{"compound": "Ni4SrBa3O8", "space_group": "Imm2", "method": "PET-OMat-S (machine-learned potential)", "average volume per atom [Å3/atom]": 16}
{"compound": "AlCuCo", "space_group": "I4mm", "system": "pressurized to 8 GPa", "method": "SevenNet-0 (machine-learned potential)", "average volume per atom [Å3/atom]": 11}
{"compound": "PbAl2BaO6", "space_group": "R-3", "method": "HSE06 hybrid DFT", "average volume per atom [Å3/atom]": 15}
{"compound": "TaNi7", "space_group": "Fm-3m", "system": "-1.5% uniaxial strain along [110]", "method": "EAM (force field)", "average volume per atom [Å3/atom]": 11}
{"compound": "ordered Cd0.6Zn0.4Te", "space_group": "R3m", "method": "r2SCAN meta-GGA", "average volume per atom [Å3/atom]": 33}
{"compound": "Hg4SSe2Te", "space_group": "R3m", "method": "DFT (PBEsol)", "average volume per atom [Å3/atom]": 29}
{"compound": "Li3VO4", "space_group": "I-43m", "method": "SevenNet-0 (machine-learned potential)", "average volume per atom [Å3/atom]": 9, "lab value": "Li3VO4 (Pmn21): volume 10.65 Å³/atom (diffraction)"}
{"compound": "Au2Ge3", "space_group": "P63/mmc", "method": "DFT (PBEsol)", "average volume per atom [Å3/atom]": 20}